Computed values

According to rev-vdW-DF2, tetragonal MnFeSe₂ (P4̄m2, No. 115) has a magnetic moment per atom of 0.74 μB per atom.

According to MACE-MPA-0 (machine-learned potential), orthorhombic Ge₅Si₃ (Pmm2, No. 25) (-1.5% uniaxial strain parallel to [100]) has a strain energy Es of 1.813 meV/atom and a tension-positive uniaxial stress of -1.760 GPa.

According to WC, Ga3Al2As2Sb3 (Imm2) (+1.8% shear strain between [001] and [010]) has a computed lowest direct bandgap of 0.323 eV.

According to rev-vdW-DF2, trigonal WV₃Se₂Te₆ (P3m1, No. 156) has a magnetic moment per atom of 0.20 μB per atom.

At the SCAN level, trigonal ZrWC (P3m1, No. 156) shows a formation enthalpy of -0.36 eV/atom.

According to r²SCAN, Ta3W3N4 (P4mm) has a unit-cell edge length a of 3.030 Å, a c of 12.73 Å, a crystal density of 16.34 g/cm3, a mean nearest-neighbour distance of 2.188 Å, a shortest W nearest-neighbour distance of 2.177 Å and a longest W–X distance (X = first-shell neighbor) of 2.284 Å.

At the PBE+U level, tetragonal Ba₂SrCr₂O₇ (I4/mmm, No. 139) shows a formation enthalpy of -2.66 eV/atom.

According to r²SCAN, Cd3SSeTe (P3m1) (-1.5% biaxial strain in the (0001) plane) has an out-of-plane strain ε⊥ for the (0001) orientation of 1.304 %.

At the r²SCAN level, orthorhombic Ta₂Nb₂AsP₃ (Pmm2, No. 25) (+1.2% uniaxial strain parallel to [100]) shows a computed VBM–CBM gap of 0.00 eV.

At the PBE+D4+SOC level, tetragonal Hg₂STe (P4̄m2, No. 115) shows a volume per atom of 30.2 A^3/atom.

At the PBEsol level, monoclinic HfZr₂N₃ (C2/m, No. 12) (-2% uniaxial strain parallel to [001]) shows an electronic DOS in a window of about ±0.4 eV centered on the Fermi energy of 0.312 states/eV per atom, a strain energy Es of 5.327 meV/atom and a tension-positive uniaxial stress of -7.442 GPa.

At the PBEsol level, orthorhombic BC₂As (Pmm2, No. 25) (biaxial ε∥ = -1%, (100) plane) (remark: without LO-TO splitting) shows a maximum zone-center phonon frequency (no LO-TO splitting) of 1000 cm^-1.

According to PET-OMAD-S (machine-learned potential), orthorhombic In₆P₅As (C222, No. 21) (biaxial ε∥ = +1%, (001) plane) has a strain energy Es of 1.305 meV/atom and an average in-plane stress (σxx + σyy)/2 (tensile > 0) of 0.813 GPa.

At the PBE level, orthorhombic Mg₂Sn₂STe₃ (Pmmm, No. 47) shows a formation enthalpy of -0.55 eV/atom.

According to revPBE, Cs2Ge2Cl3Br3 (Cm) (remark: doubtful: it includes the strain energy of another functional's geometry) has a formation enthalpy of -1.31 eV/atom.

At the MACE-MPA-0+D3(BJ) (machine-learned potential) level, Hf3ZrO8 (Pmm2) (at 2 GPa) shows a volume per atom of 11.1 A^3/atom.

According to PBEsol, tetragonal PbAlS₂F (P4/mmm, No. 123) (under +4.5% shear between [001] and [100]) has a strain energy Es of 5.817 meV/atom and a τ of 2.409 GPa.

According to PBE, TaNbB2 (P21/m) (P21/m order with 60% unlike pairs) (remark: doubtful: it includes the strain energy of another functional's geometry) has a relative energy vs. Amm2 ordering of 0.381 meV/atom.

According to PET-OMAD-S (machine-learned potential), monoclinic TaTi₃Si₃Ge (Pm, No. 6) has a volume per atom of 14.9 A^3/atom.

At the PBEsol+D3 level, trigonal MgZn₂Se₃ (P3m1, No. 156) (remark: doubtful: it includes the strain energy of another functional's geometry) shows a formation enthalpy of -0.82 eV/atom.

At the PBE+D3(BJ) level, trigonal ReVS₄ (P3̄m1, No. 164) shows a magnetic moment per atom of 0.10 μB per atom.

At the PET-MAD-S 1.6 (machine-learned potential) level, NiSb2 (Pnnm) (remark: without LO-TO splitting) shows a maximum zone-center phonon frequency (no LO-TO splitting) of 238 cm^-1.

According to AM05, cubic VCoSi (F4̄3m, No. 216) has a hole effective mass (harmonic mean over directions) of 0.706 mₑ.

In experiments on C (cubic, Fd-3m) at ambient pressure, the transverse speed of sound is 12.31 km/s (298 K, quasi-isotropic). In experiments on C (diamond, Fd-3m) at ambient pressure, the Poisson's ratio is 0.07 (CVD), the longitudinal speed of sound is 18500 m/s and the Debye temperature is 1850 K (300 K, calorimetric). According to r²SCAN+rVV10, cubic diamond (C) (at a pressure of 1.5 GPa) has a Poisson's ratio (Hill) of 0.075, a longitudinal wave velocity of the polycrystalline aggregate of 18.37 km/s, an isotropic aggregate VS of 12.46 km/s and a Debye temperature ΘD from the average sound velocity of 2275 K.

At the PBE level, trigonal MnNiAs₂ (P3̄m1, No. 164) (biaxial ε∥ = -3.6%, (0001) plane) (remark: not the ground state) shows a unit-cell edge length a of 3.445 Å, a c of 5.625 Å, a crystal density of 7.568 g/cm3, a mean nearest-neighbour distance of 2.422 Å, a shortest Ni nearest-neighbour distance of 2.408 Å and a longest Ni–X distance (X = first-shell neighbor) of 2.813 Å.

According to PBEsol, orthorhombic GeSnO₄ (Pmn2₁, No. 31) has a crystal density of 6.548 g/cm3, a mean nearest-neighbour distance of 1.941 Å, a unit-cell edge length a of 3.066 Å, a cell length b of 9.230 Å, a c of 4.576 Å and an avg. NN distance at the Sn site (6 neighbors) of 2.049 Å.

Measurements on Sc2O3 (Ia-3) find a volume of 11.92 Å³/atom (diffraction). At the PBEsol level, monoclinic Sc₂O₃ (C2/m, No. 12) shows a volume per atom of 11.9 A^3/atom.

At the PBE level, monoclinic GeC₃Si₆ (Cm, No. 8) (+2% (001) biaxial strain, out-of-plane dimension fixed) shows an electronic DOS in a window of about ±0.2 eV centered on the Fermi energy of 0.105 states/eV per atom.

At the PBEsol level, rhombohedral Sb (R3̄m, No. 166) (+1.2% uniaxial strain parallel to [0001]) shows a strain energy Es of 0.537 meV/atom and a tension-positive uniaxial stress of 0.549 GPa.

According to GW (G₀W₀@PBEsol), orthorhombic Ba₂TiSnO₆ (Pmm2, No. 25) has a computed lowest direct bandgap of 3.672 eV.

At the PBEsol level, tetragonal Rb₅Cl₄I (P4/mmm, No. 123) (remark: doubtful: it includes the strain energy of another functional's geometry) shows a formation enthalpy of -1.80 eV/atom.

Experiment gives TiFe2 (P63/mmc) an ordered moment of 1.4 μB (for Fe, the largest, on the 6h site, at 4 K). At the PBEsol level, C14 Laves phase TiFe2 (P63/mmc) shows an electronic DOS in a window of about ±0.4 eV centered on the Fermi energy of 1.302 states/eV per atom, a spin polarization ratio near the Fermi energy of -10.01 % and a largest on-site spin moment of 0.869 μ_B.